Within r2SCAN+D3(BJ), a sheet of GaTe (space group R3m) (3 layers) is found to have a calculated band gap of 0.8 eV. As measured, GaTe (C2/m) has a band gap of 1.67 eV (nanostructure, 4 layers, room-temperature photoluminescence peak). Within PBE+D3(BJ), the (100) surface of cristobalite-type BAsO4 (space group I-4) (4.6 Å film) (remark: doubtful: it includes the strain energy of another functional's geometry) is found to have a surface formation energy of 1.4 J m⁻². The (001) facet of B20 manganese monosilicide (space group P2<sub>1</sub>3, #198) (9.0 Å film) was studied in PBEsol (remark: doubtful: it includes the strain energy of another functional's geometry), where its surface formation energy equals 2.4 J m⁻². Within PBE+D3, an ultrathin sheet of Ga<sub>6</sub>Te<sub>3</sub>Se<sub>2</sub>S (remark: doubtful) is found to have an ionization potential of 5.5 eV. A neutral Hf-on-Nb antisite in HfTaNbC3 (space group I4mm) (30-atom cell) was studied in PBE, where its near-Fermi-level density of states (DOS, window half-width ≈ 0.4 eV) equals 0.299 states/eV per atom. The (11-20) surface of Pb2CGe (space group R3m) (6.2 Å film) was studied in PBE (remark: doubtful: the cells may differ in a second way, such as a distortion that only some of them made, so their differences needn't come from the stated change), where its work function Φ equals 3.5 eV. A (10-10) film of ZnSe (about 10 Å thick) was studied in PBEsol, where its ionization potential equals 5.7 eV. Within PBEsol, iodine replacing selenium (I<sub>Se</sub>) in marcasite-type iron diselenide (1 in 16) (remark: doubtful: the moment doesn't fit the electron count, so bands are partly filled on this k-mesh) is found to have a calculated largest spacing between adjacent energy levels near the Fermi level of 0.244 eV and a calculated electronic gap between occupied and empty levels of 0.000 eV. Experimentally, undoped FeSe2 (Pnnm) has a band gap of 0.9 eV. Within PBEsol, monoclinic ordered Ge<sub>0.5</sub>SiSn<sub>0.5</sub>C (space group Cm, #8) is found to have a volume per atom of 15 Å³/atom. W substituting for Ta in TaNbRu2 (space group P4/mmm) (under -0.8% of biaxial strain in the (001) plane, 25% W) was studied in vdW-DF-C09, where its near-Fermi-level density of states (DOS, window half-width ≈ 0.4 eV) equals 0.856 states/eV per atom. A neutral vacancy on the fluorine sublattice (V<sub>F</sub>) in a sheet of tungsten difluoride dioxide (WO<sub>2</sub>F<sub>2</sub>) (20-atom cell) was studied in PBEsol (remark: doubtful), where its total magnetization of the cell equals 0.108 μB and its highest spin moment of any atom equals 0.019 μB. A neutral vacancy on the aluminum sublattice (V<sub>Al</sub>) in rhombohedral ordered Ga<sub>1.5</sub>Al<sub>0.5</sub>O<sub>3</sub> (space group R3, #146) (40-atom cell) was studied in PW91, where its total magnetization of the cell equals 3 μB and its highest spin moment of any atom equals 0.525 μB. A neutral vacancy on the potassium sublattice (V<sub>K</sub>) in elpasolite (dipotassium sodium hexafluoroaluminate) (40-atom cell) was studied in r²SCAN, where its mean outward NN displacement Δr around the defect equals 0.092 Å and its greatest distance moved by any host atom equals 0.109 Å. monoclinic ordered In<sub>1.5</sub>Ga<sub>0.5</sub>NAs (space group Pm, #6) was studied in PET-OMat-S (machine-learned potential), where its bulk modulus K equals 76 GPa. Within PBE, the (111) facet of CaF2-type nickel disilicide (15.6 Å film) is found to have a work function Φ of 4.6 eV. In the lab, NiSi2 (Fm-3m) shows a work function of 5.03 eV. Within PBE, the (11-20) facet of trigonal HfNbAlC (space group P-3m1, #164) (4.8 Å film) is found to have a near-Fermi-level density of states (DOS, window half-width ≈ 0.2 eV) of 0.667 states/eV per atom. hexagonal PbTi<sub>3</sub> (space group P6<sub>3</sub>/mmc, #194) was studied in SevenNet-l3i5 (machine-learned potential), where its E<sub>form</sub> equals -0.1 eV atom⁻¹. Within LDA, an ultrathin sheet of rhombohedral SnHfO<sub>3</sub> (space group R-3, #148) (1 layer) is found to have an ionization potential of 5.6 eV. Within r²SCAN, delafossite copper indium oxide (space group R-3m, #166) is found to have a calculated largest spacing between adjacent energy levels near the Fermi level of 0.686 eV and a calculated electronic gap between occupied and empty levels of 0.686 eV. The (001) facet of tetragonal Ru<sub>2</sub>Al<sub>3</sub> (space group I4/mmm, #139) (21.4 Å film) was studied in LDA (remark: doubtful), where its near-Fermi-level density of states (DOS, window half-width ≈ 0.2 eV) equals 0.232 states/eV per atom. Within PET-OMat-S (machine-learned potential), the (11-20) facet of bismuth-I (13.7 Å film) is found to have a surface formation energy of 0.4 J m⁻². When Bi (phase not stated) is measured, the mean surface energy is 0.5 J/m² (513 K). trigonal zinc tin arsenide (ZnSnAs<sub>2</sub>) (space group P3m1, #156) was studied in PBE, where its lowest zone-centre optic mode frequency (negative when imaginary) equals 40.98 cm^-1. The (11-20) facet of trigonal Al<sub>2</sub>NP (space group P3m1, #156) (8.7 Å film) was studied in HSE06, where its calculated band gap equals 2.0 eV. The (111) facet of frankdicksonite (barium fluoride) (7.2 Å film) was studied in PBEsol, where its calculated lowest direct bandgap equals 6.153 eV. When bulk BaF2 (Fm-3m) is measured, the smallest direct gap is 11.0 eV (far-UV reflectance).